NiMn2Cr2O8 (#44)
functional: r2SCAN meta-GGA
magnetization M: 0.77 μB per atom

MnOsO4 (#14)
functional: r²SCAN+U
magnetization M: 0.51 μB per atom

Cs3LiPb4 (#31)
functional: r2SCAN meta-GGA
magnetization M: 0.00 μB per atom

gamma-molybdenum monocarbide
functional: r2SCAN meta-GGA
cell volume per atom: 10.3 A^3/atom

VSeS (#186)
functional: r²SCAN+rVV10
remark: the magnetic order is undecided
magnetization M: 0.00 μB per atom

L12 MgAl3, treated as non-magnetic
functional: r2SCAN meta-GGA
cell volume per atom: 17.3 A^3/atom

CrPtAu (P4mm)
functional: DFT (PBE)
density: 15.74 g/cm3
decomposition energy ΔEd (compound minus competing phases): 60 meV/atom
E_coh: 4.40 eV/atom
electronic DOS g(EF): 0.65 per eV per atom

RbGaS2 (#15)
functional: DFT (PBE)
cell volume per atom: 30.6 A^3/atom

Li3VS4 (#121)
functional: r²SCAN+rVV10
density: 2.06 g/cm3
decomposition energy ΔEd (compound minus competing phases): 29 meV/atom
E_coh: 3.99 eV/atom

BaZrSiO5 (#15)
functional: r2SCAN meta-GGA
theoretical smallest direct band-gap energy Eg,dir: 4.70 eV

KNbO3 (Pm-3m)
functional: DFT (PBE)
theoretical smallest direct band-gap energy Eg,dir: 2.18 eV

Y2Co3Al (#166)
functional: r2SCAN meta-GGA
cell volume per atom: 16.8 A^3/atom

CsLiLu2Se4 (R-3m)
functional: HSE06 hybrid DFT
theoretical bandgap energy: 2.49 eV

Mg2PtSi (#225)
functional: r2SCAN meta-GGA
cell volume per atom: 16.2 A^3/atom
measured: Mg2PtSi (P63/mmc): volume 16.73 Å³/atom (diffraction)

Y2Fe2Co9Ni6 (#166)
functional: r2SCAN meta-GGA
FM stabilisation energy against the most favourable competing order: 128 meV per magnetic atom

Ba2SrMnTc2O9 (#166)
functional: r²SCAN+U
heat of formation: -2.48 eV/atom

LaReOs3As12 (R-3)
functional: r2SCAN meta-GGA
heat of formation: -0.38 eV/atom

KPbO(BO3) (#11)
functional: r2SCAN meta-GGA
heat of formation: -1.82 eV/atom

AgCuSe (copper silver selenide) (#62)
functional: r²SCAN+rVV10
cell volume per atom: 18.6 A^3/atom
measured: AgCuSe (Pmmn): volume 17.57 Å³/atom (diffraction)

Na2FeO3 (C2/c)
functional: r²SCAN+U
magnetization M: 0.00 μB per atom

WC-type molybdenum mononitride (#187)
functional: r2SCAN meta-GGA
cell volume per atom: 10.1 A^3/atom
measured: MoN (P63mc): volume 10.01 Å³/atom (diffraction)

Cs4CoO3 (#44)
functional: r2SCAN meta-GGA
magnetization M: 0.00 μB per atom

Na2PtS2 (#36)
functional: DFT (PBE)
theoretical smallest direct band-gap energy Eg,dir: 1.58 eV

LiZrPS (R3m)
functional: r2SCAN meta-GGA
heat of formation: -1.43 eV/atom

Cs2HgPdF6 (P4/mmm)
functional: r2SCAN meta-GGA
heat of formation: -2.17 eV/atom

V6Ir6Be2Ge5 (P3m1), no spin
functional: r2SCAN meta-GGA
cell volume per atom: 15.2 A^3/atom

Li2CuAs (F-43m)
functional: HSE06 hybrid DFT
theoretical bandgap energy: 1.44 eV

Li2Al2SeSCl4 (P-1)
functional: r²SCAN+rVV10
cell volume per atom: 21.7 A^3/atom

ZnSiSb2 (I-42d)
functional: HSE06 hybrid DFT
theoretical smallest direct band-gap energy Eg,dir: 1.30 eV

CuPtSbS3 (#4)
functional: r2SCAN meta-GGA
heat of formation: -0.30 eV/atom

Os2OCl8 (#2)
functional: r²SCAN+rVV10
cell volume per atom: 23.0 A^3/atom

CsMn3O6 (#8)
functional: r2SCAN meta-GGA
heat of formation: -2.08 eV/atom